## Ba$_3$SiO (space group #176)
DFT-HSE06 results
calculated band gap: 1.13 eV
expt.: Ba3SiO (orthorhombic inverse perovskite, Pnma): band gap = 0.62 eV (ceramic, 300 K, diffuse reflectance)